First-principles data

corundum-type Co₄Nb₂O₉ was studied in RPBE, where its calculated least direct gap equals 0.22 eV.
Within HSEsol, Nd₂Te₃ (Pnma) (remark: 4f levels left out) is found to have a calculated least direct gap of 0.24 eV. Experiment gives Nd2Te3 (Th3P4 type, I-43d) a band gap of 0.6 eV.
perite PbBiO₂Cl (using the r²SCAN-relaxed structure) was studied in LC-ωPBE, where its calculated least direct gap equals 7.72 eV. In the lab, it shows an optical gap of 2.45 eV (at an unstated temperature, by diffuse reflectance, on a powder).
chalcopyrite AgGaTe₂ was studied in HSE06+D3, where its calculated least direct gap equals 1.38 eV. Measurements on it find a band gap of 1.32 eV (chalcopyrite, 300 K).
Within PBE0, chalcopyrite AgGaS2 (I-42d) is found to have a calculated least direct gap of 2.91 eV. Measurements on AgGaS2 (I-42d) find a band gap of 2.76 eV (chalcopyrite).
yttrium aluminum garnet (Y₃Al₅O₁₂) (using the r²SCAN-relaxed structure) was studied in evGW0, where its calculated least direct gap equals 7.74 eV. Experimentally, it has an optical gap of 6.4 eV (garnet, single crystal).
alamosite (PbSiO₃) was studied in r²SCAN, where its calculated least direct gap equals 3.54 eV.
Pb₂MnO₄ (P4̄2₁c) (lattice parameters and atomic positions from r2SCAN+U) was studied in HISS, where its calculated least direct gap equals 3.08 eV.
Cs₂TeI₆ (Fm3̄m) (lattice parameters and atomic positions from r2SCAN+rVV10) was studied in PBE0, where its calculated least direct gap equals 2.74 eV.
Within r2SCAN+rVV10, corrected for spin-orbit coupling, skutterudite CoSb₃ is found to have a calculated least direct gap of 0.45 eV. As measured, it has a band gap of 0.23 eV (skutterudite).
Within HSE06+D3, Na₂O₂ (P6̄2m) is found to have a calculated least direct gap of 4.67 eV.
Bi₂ZnB₂O₇ (Pba2) was studied in r2SCAN+rVV10, where its calculated least direct gap equals 3.10 eV.
Within PBEsol, Nb3Br8 (R-3m) is found to have a calculated least direct gap of 0.07 eV. Measurements on Nb3Br8 (R-3m) find an optical gap of 0.37 eV (layer-dimerized low-temperature phase, single crystal, FTIR transmission spectroscopy).
α-KHF₂ (I4/mcm) was studied in rVV10, where its calculated least direct gap equals 6.87 eV.
Within optB86b-vdW, GdFeO₃ (Pnma) is found to have a calculated least direct gap of 0.54 eV. Experiment gives GdFeO3 (Pnma) a band gap of 2.21 eV (powder, UV-vis absorption).
rock-salt LiCl (Fm-3m) was studied in r2SCAN0, where its calculated least direct gap equals 9.12 eV. Measurements on it find an optical gap of 8.6 eV (lowest absorption peak).
VCl₃ (R3̄) was studied in HSE06, where its calculated least direct gap equals 2.56 eV. Experimentally, VCl3 (R-3) has a band gap of 2.08 eV (film, 1 layer, 4.3 K, scanning tunnelling spectroscopy).
Within r2SCAN0, sulvanite Cu₃VS₄ (using the r²SCAN-relaxed structure) is found to have a calculated least direct gap of 3.21 eV.
Within LC-ωPBE, LBO (LiB₃O₅) (Pna2₁) (using the r²SCAN-relaxed structure) is found to have a calculated least direct gap of 14.09 eV. Experimentally, it has a band gap of 7.78 eV (298 K, direct).
Within r2SCAN0, BaHgS2 (Pmc21) (on the r2SCAN+rVV10 structure) is found to have a calculated least direct gap of 2.85 eV.
Within LDA, monoclinic NiP₂ is found to have a calculated least direct gap of 0.24 eV. Measurements on it find an optical gap of 0.73 eV (298 K).
scheelite LiGdF₄ was studied in rVV10, where its calculated least direct gap equals 4.92 eV.
Bi2Ge3O9 (P63/m) was studied in B3LYP, where its calculated least direct gap equals 4.98 eV.
Within PBE0, rocksalt YN (using the r²SCAN-relaxed structure) is found to have a calculated least direct gap of 2.21 eV. As measured, it has a smallest direct gap of 1.45 eV (powder, optical absorption edge).